Calculated properties

Calculations on the (10-12) face of WTiAs2 (space group P-6m2, No. 187) with PBEsol yield a surface energy of 1.85 J/m². With Eliashberg theory (on r2SCAN's linear response, with PBEsol's spin-orbit correction), we obtain for SrLaZnTl (space group F-43m) (spin-orbit: if heavy) a superconducting temperature by isotropic Eliashberg theory in r2SCAN, with any correction for spin-orbit coupling of 0.0 K, a superconducting temperature by anisotropic Eliashberg theory in r2SCAN, with any correction for spin-orbit coupling of 0.0 K, an electron-phonon coupling λ in r2SCAN, with any correction for spin-orbit coupling of 0.27, a logarithmic mean energy of the phonons that couple in r2SCAN, with any correction for spin-orbit coupling of 8.1 meV, a Sommerfeld coefficient γ in r2SCAN, with any correction for spin-orbit coupling of 4.00 mJ/(mol K²) and a product of λ and the phonons' mean square energy of 23 meV². With Boltzmann equation in r2SCAN, with Hf's mass set to 91.2, we obtain for Hf2La2O5S2 (space group I4/mmm, No. 139) (temperature: 300, mass of: Hf, mass: 91.2) a share of the lattice thermal conductivity that is tunnelling between modes at 300 K by the Boltzmann equation in r2SCAN, with one element's mass changed of 3.00 %, a share of the heat-carrying phonons' scattering that is by four-phonon collisions at 300 K by the Boltzmann equation in r2SCAN, with one element's mass changed of 5.0 %, a free path beyond which half of the heat is carried at 300 K by the Boltzmann equation in r2SCAN, with one element's mass changed of 63.6 nm, a lattice thermal conductivity along a at 300 K by the Boltzmann equation in r2SCAN, with one element's mass changed of 10.81 W/(m K), a lattice thermal conductivity along b at 300 K by the Boltzmann equation in r2SCAN, with one element's mass changed of 10.81 W/(m K) and a lattice thermal conductivity along c at 300 K by the Boltzmann equation in r2SCAN, with one element's mass changed of 4.94 W/(m K). With a thermal average over PBEsol's bands (fitted to HSE06's, with spin-orbit coupling), we obtain for BSb (space group F-43m) (carriers: both) an electrons' conductivity mass on HSE06's bands of 0.331 mₑ and a holes' conductivity mass on HSE06's bands of 0.316 mₑ. With HSE06, we obtain for WBa3O6 (space group Fm-3m, No. 225) a calculated band gap of 4.09 eV. With Boltzmann equation in r2SCAN+U+rVV10, we obtain for VClF2 (space group C2/m, No. 12) (temperature: 300) (remark: without scattering by spins) a mean lattice thermal conductivity at 300 K by the Boltzmann equation in r2SCAN+U of 5.99 W/(m K), a lattice thermal conductivity in its worst direction at 300 K by the Boltzmann equation in r2SCAN+U of 0.90 W/(m K) and a ratio of the lattice thermal conductivity in r2SCAN+U with dispersion forces at 300 K in the best direction to that in the worst of 10.6. Calculations on the (110) face of BeCl2 (space group P213, No. 198) with r2SCAN yield an ionization potential of 7.27 eV. Calculations on the (101) face of V2TiB4 (space group Immm, No. 71) with r2SCAN yield a work function of 4.41 eV. Calculations on L10 InMg with r2SCAN+rVV10 yield a shear modulus of 21 GPa and a Young's modulus of 56 GPa. With r2SCAN+U, we obtain for Rh2MnO4 (space group Pnma, No. 62) a formation energy of -1.27 eV per atom. Calculations on Sr4V2O21Se6 (space group Fdd2, No. 43) with r2SCAN yield a density of 4.22 g/cm³, an energy above competing phases of 0 meV/atom and a cohesive energy of 4.69 eV/atom. Calculations on Hf2YRbO6 (space group C2/m, No. 12) with r2SCAN0 yield an electronic permittivity of 3.13. With r2SCAN+U, we obtain for V2NiO6 (space group C2/m, No. 12) a volume of 11.0 Å³ per atom. In the lab, V2NiO6 (P-1) shows a volume of 10.88 Å³/atom (diffraction). With r2SCAN, we obtain for NiPd3O8 (space group P4332) a formation energy of -0.53 eV per atom. With HSE06+D3, we obtain for InBi3S6 (space group R3m, No. 160) a formation energy of -0.46 eV per atom. With r2SCAN+rVV10, we obtain for CdHg2Ag2Te4 (space group I-42m, No. 121) a bulk modulus of 29 GPa.